DFT results

Within r2SCAN, Al5Ni2Se2 in R-3m is found to have an average volume per atom of 19 Å³ per atom. B20 RuGe in P213 was studied in r²SCANh, where its net magnetization equals 0.0 μB per atom. Within r2SCAN, Ba3PON3 in P213 is found to have a density of 5.72 g/cc, an energy above the lowest-energy combination of other phases of 61 meV per atom and a cohesive energy E_c of 4.80 eV/atom. Mg4SnTaN6 in C2 was studied in r2SCAN, where its density equals 6.23 g/cc, its energy above the lowest-energy combination of other phases equals 137 meV per atom, its cohesive energy E_c equals 4.72 eV/atom and its DOS at E_F equals 0.52 per eV per atom. Within r²SCAN+U, Al4MnNiO9 in Cc is found to have a density of 4.59 g/cc and an energy above the lowest-energy combination of other phases of 38 meV per atom. BeCdMg2S4 (110) in Pmn21 was studied in r²SCAN+rVV10, where its specific surface energy equals 0.7 J m-2. Within PBEsol, V3Si in P42/n is found to have a density of 5.73 g/cc, an energy above the lowest-energy combination of other phases of 137 meV per atom and a DOS at E_F of 0.87 per eV per atom. In experiments on V3Si (A15, Pm-3n), the density is 5.67 g/cm³ (fast-neutron irradiated, hydrostatic weighing). Within r²SCAN+rVV10, Ga3Rb in I-4m2 is found to have a bulk elastic modulus of 40 GPa. Within r2SCAN, the (12-32) surface of Cd6Zr7Tc(BO3)14 in R-3 (on: cation) is found to have a CO adsorption energy (ΔE_ads) at a cationic metal or metalloid center of -2.12 eV, a H2O adsorption energy (ΔE_ads) at a cationic metal or metalloid center of -0.60 eV and a CO adsorption energy minus H2O adsorption energy on a metal/metalloid cation of -1.51 eV. ZnSO4 in I-4 was studied in HSE06 with spin-orbit coupling where it matters, over all directions, where its electron band mass equals 0.59 m_0. Cu3Hg2I7 in C2221 was studied in HSE06, where its calculated bandgap energy equals 1.5 eV. Within r²SCAN+rVV10, X2-Lu2SiO5 in C2/c is found to have a calculated bandgap energy of 5.0 eV. Experimentally, Lu2SiO5 (C2/c) has an optical gap of 6.6 eV (8 K). SnBeP2 in I-42d was studied in r2SCAN, where its donor level depth E_C − E_D (hydrogenic model) equals 44.7 meV, its a_B* of a hydrogen-like donor equals 13.1 angstrom and its static relative permittivity ε_r screening a point charge equals 11.7. Pt3NiW2 in P21/m was studied in r2SCAN, where its density equals 19.31 g/cc, its energy above the lowest-energy combination of other phases equals 9 meV per atom, its cohesive energy E_c equals 6.55 eV/atom and its DOS at E_F equals 0.57 per eV per atom. Within r²SCAN+rVV10, Cd6ZnS7HCl in Cm is found to have a shear elastic modulus of 14 GPa and a modulus of elasticity of 38 GPa. TiVSbO6 in P42nm was studied in r²SCAN+U, where its bulk elastic modulus equals 222 GPa.